Simulation summary

Task: estimate the PBEsol result for Sc3BSn in #221.
Answer: Hill-averaged shear modulus GH 73.01 GPa, E_Hill 171.9 GPa, second-order elastic constant C11 208.3 GPa, second-order elastic constant C12 29.01 GPa, second-order elastic constant C44 63.63 GPa and νH 0.177

Task: estimate the PBEsol result for cubic CdSe in #216.
Answer: Hill-averaged shear modulus GH 15.30 GPa, E_Hill 41.81 GPa, energy difference ΔE with respect to the wurtzite phase -0.77 meV/atom, νH 0.366 and polycrystalline longitudinal sound velocity 3.592 km s⁻¹
As measured, CdSe (F-43m) has a Young's modulus of 53 GPa (film, on GaSb (211)B substrate, nanoindentation). As measured, CdSe (P63mc) has a shear modulus of 15.3 GPa, a Poisson's ratio of 0.37 and a longitudinal speed of sound of 3.86 km/s (single crystal, 300 K, piezoelectrically active mode).

Q: What does PET-MAD-S 1.6 (machine-learned potential) give for WPtGe2 in #225?
A: The Hill-averaged shear modulus GH is 70.40 GPa, the E_Hill is 189.8 GPa, the second-order elastic constant C11 is 346.0 GPa, the second-order elastic constant C12 is 139.5 GPa, the second-order elastic constant C44 is 54.23 GPa and the νH is 0.348.

Task: estimate the PET-OMAD-S (machine-learned potential) result for HfMoSi in #156.
Answer: Hill-averaged shear modulus GH 38.24 GPa, E_Hill 105.6 GPa, second-order elastic constant C11 197.3 GPa, second-order elastic constant C12 88.67 GPa, second-order elastic constant C13 144.1 GPa and second-order elastic constant C33 212.0 GPa

Q: What does PET-OMAD-S (machine-learned potential) give for Sn5Si3 in #215?
A: The Hill-averaged shear modulus GH is 23.95 GPa, the E_Hill is 62.16 GPa, the maximum zone-centre phonon frequency ω_max of the modelled cell is 323.4 1/cm, the mixing energy relative to Sn and Si in the Fd-3m structure is 127.3 meV/atom, the νH is 0.298 and the theoretical Vickers hardness (Hv, empirical model) is 3.616 GPa.

Task: estimate the LDA result for marcasite-type RuP2 in #58.
Answer: Hill-averaged shear modulus GH 152.5 GPa, E_Hill 370.3 GPa, νH 0.214, polycrystalline longitudinal sound velocity 8.088 km s⁻¹ and polycrystalline shear wave velocity 4.878 km s⁻¹

Q: What does MACE-MPA-0 (machine-learned potential) give for Ru2IrNi in P3m1?
A: The Hill-averaged shear modulus GH is 148.0 GPa, the E_Hill is 379.2 GPa, the second-order elastic constant C11 is 560.7 GPa, the second-order elastic constant C12 is 208.9 GPa, the second-order elastic constant C13 is 167.2 GPa and the second-order elastic constant C33 is 425.6 GPa.

Task: estimate the PET-OMat-S (machine-learned potential) result for TiTaCN in #156.
Answer: Hill-averaged shear modulus GH 108.7 GPa, E_Hill 286.9 GPa, second-order elastic constant C11 479.0 GPa, second-order elastic constant C12 168.3 GPa, second-order elastic constant C13 146.2 GPa and second-order elastic constant C33 505.0 GPa

Q: What does PBEsol give for sulvanite Cu3NbSe4?
A: The Hill-averaged shear modulus GH is 24.77 GPa, the E_Hill is 61.41 GPa, the second-order elastic constant C11 is 85.73 GPa, the second-order elastic constant C12 is 16.15 GPa and the second-order elastic constant C44 is 19.67 GPa.

Q: What does PBEsol give for hexagonal La2O2S?
A: The Hill-averaged shear modulus GH is 53.44 GPa, the E_Hill is 137.6 GPa, the second-order elastic constant C11 is 174.7 GPa, the second-order elastic constant C12 is 81.82 GPa and the second-order elastic constant C13 is 73.16 GPa.

Q: What does EAM (force field) give for hcp Ti?
A: The Hill-averaged shear modulus GH is 37.82 GPa, the E_Hill is 101.4 GPa, the second-order elastic constant C11 is 149.5 GPa, the second-order elastic constant C12 is 88.72 GPa, the second-order elastic constant C13 is 68.72 GPa and the second-order elastic constant C33 is 202.5 GPa.
Experiment gives Ti (P63/mmc) a shear modulus of 44.8 GPa (99.0% Ti), a Young's modulus of 105 GPa (α, commercially pure), a C11 of 162.4 GPa (single crystal, 300 K), a C12 of 92 GPa (α, hexagonal close-packed, single crystal, 298 K, adiabatic), a C13 of 69 GPa (hcp alpha, single crystal, ultrasonic) and a C33 of 181 GPa (hcp).

Task: estimate the PET-OMAD-S (machine-learned potential) result for Be in #194 (under 6 GPa).
Answer: Hill-averaged shear modulus GH 147.4 GPa, E_Hill 328.0 GPa, second-order elastic constant C11 321.2 GPa, second-order elastic constant C12 57.51 GPa, second-order elastic constant C13 39.15 GPa and second-order elastic constant C33 356.5 GPa
As measured, Be (P63/mmc) at ambient pressure has a shear modulus of 150 GPa (polycrystal), a Young's modulus of 310 GPa (wire) and a C13 of 14 GPa (single crystal, 300 K). As measured, Be (hcp, P63/mmc) at ambient pressure has a C11 of 292.3 GPa (single crystal, 298 K), a C12 of 26.7 GPa (single crystal) and a C33 of 336.4 GPa (single crystal, 298 K).